How well do first-principles methods describe C16H18O6 (P-1)?

Volume: calculated: r2SCAN+rVV10 8.58 Å³/atom | expt.: 9.42 Å³/atom (299 K, diffraction)